Simulation summary

Task: estimate the MACE-MPA-0 (machine-learned potential) result for MnCo in Pm-3m (+3.6% biaxial strain in the (110) plane).
Answer: lowest q = 0 optical phonon frequency ν_opt (minus sign if imaginary) 187.4 cm-1

Q: What does GGA-PBEsol give for Ga2Pd in Fm-3m?
A: The volume per atom is 17.1 A^3/atom.

Q: What does HSE give for MoZnO4 in P2/c?
A: The volume per atom is 11.0 A^3/atom.
Measurements on MoZnO4 (P-1) find a volume of 14.27 Å³/atom (diffraction).

Task: estimate the r²SCAN result for AgPtCd6 in Amm2.
Answer: volume per atom 20.5 A^3/atom

Task: estimate the GAM result for Al3GaSc2 in Pmm2.
Answer: ΔE_f -0.42 eV atom⁻¹

Q: What does vdW-DF-C09 give for NaICl6 in R-3 (remark: doubtful)?
A: The average electron effective mass is 2.63 m₀.

Task: estimate the r²SCAN result for KPbTlBr6 in P312.
Answer: volume per atom 38.2 A^3/atom

Q: What does SevenNet-l3i5 (machine-learned potential) give for Cr5Mn in Cmmm?
A: The volume per atom is 11.4 A^3/atom.